| formula | symmetry | lab value | method | cell volume per atom [Å3/atom] |
|---|---|---|---|---|
| PmRhAs | I41md | - | DFT-r2SCAN | 20.8 |
| A-type Eu2O3 | P-3m1 | Eu2O3 (Ia-3): volume 16.05 Å³/atom (diffraction) | DFT-r2SCAN | 14.3 |
| Sc2BBr2 | R-3m, no. 166 | - | rev-vdW-DF2 | 20.9 |
| Y4SrS5 | I4/mmm, no. 139 | - | DFT-r2SCAN | 22.1 |
| SnZnF6 | R-3, no. 148 | volume 13.55 Å³/atom (diffraction) | PBE0 | 14.5 |
| Na4ZnO3 | C2/m | - | DFT-r2SCAN | 13.9 |
| Pt2IrY5Sb2 | Cmcm, no. 63 | - | r²SCAN+rVV10 | 24.8 |
| AuLaBa | P63mc, no. 186 | - | r²SCAN+rVV10 | 40.6 |
| VNa3S4 | P-421c, no. 114 | - | DFT-r2SCAN | 21.9 |
| Be3BaO4 | P6322, no. 182 | - | DFT-r2SCAN | 10.8 |
| Sn2Al5Zr3 | Cmmm, no. 65 | - | DFT-r2SCAN | 19.5 |
| TaYON2 | Cc, no. 9 | - | DFT-HSE06 | 12.6 |
| CsAs4O6Br | P6/mmm | - | optB86b-vdW | 19.3 |
| SmNbO4 | C2/c | - | DFT-r2SCAN | 13.0 |
| TiCa2S4 | Cmmm, no. 65 | - | DFT-r2SCAN | 24.1 |
| UTaO5F | P-1 | - | r²SCAN+rVV10 | 14.4 |